Simulation summary

monoclinic LaYO3 in Cm, #8, neutral La vacancy (VLa), in-plane strain: +4.5% biaxial, plane: (10-10), cell size: 30 atoms, μ_i = μ_i(pure element) by revTPSS (remark: doubtful: it includes the strain energy of another functional's geometry) -> E_f 12.0 eV
tetragonal MgZnO2 in P-4m2, #115 by PBE -> atomic volume 12 Å3/atom
rock-salt ZrC in Fm-3m, #225 by SevenNet-l3i5 (machine-learned potential) -> atomic volume 13 Å3/atom; vs lab value: volume 12.98 Å³/atom (298 K, diffraction)
tetragonal Mn2PtNi5 in P4/mmm, #123 by PBEsol -> electronic density of states near the Fermi level (within about 0.4 eV) 1.002 states/eV per atom, spin polarization P close to the Fermi level 14.01 %, maximum site-projected spin moment 3.118 μB
W3GeSi5 in Cm, neutral W vacancy (next to 10 Si), 27-atom cell by PBE -> electronic density of states near the Fermi level (within about 0.4 eV) 0.168 states/eV per atom
VFe in Pm-3m, (110) surface, 8.0 Å film by PBEsol -> calculated band gap 0.0 eV
Sr3Ca in P63/mmc by PBEsol -> density 2.554 g cm⁻³, average distance from each atom to its closest neighbor 4.069 Å, unit-cell parameter a 8.200 Å, unit cell dimension c 6.765 Å, Sr–neighbour distance averaged over the 12 closest atoms 4.116 Å, Ca–neighbour distance averaged over the 12 closest atoms 4.107 Å
tetragonal MgCdZn2O4 in I4/mmm, #139 by PBEsol -> bulk modulus K 166 GPa
orthorhombic Mg3CdSSeTe2 in Pmm2, #25 by PBEsol -> density 3.957 g cm⁻³, average distance from each atom to its closest neighbor 2.583 Å, unit-cell parameter a 4.359 Å, unit-cell parameter b 8.718 Å, unit cell dimension c 6.091 Å, Cd–neighbour distance averaged over the 4 closest atoms 2.684 Å
hexagonal HfZrN2(11-20) slab in P-6m2, #187, 7.8 Å thick film by PBE -> electronic density of states near the Fermi level (within about 0.2 eV) 0.526 states/eV per atom
orthorhombic SnSiO4(010) slab in Cmmm, #65, 12.9 Å thick film by HSE06@PBE -> calculated band gap 3.3 eV
tetragonal BiOI in P4/nmm, #129, 2D sheet, 1 monolayer by HSEsol -> calculated band gap 2.2 eV; vs lab value: bulk BiOI (P4/nmm): band gap 1.77 eV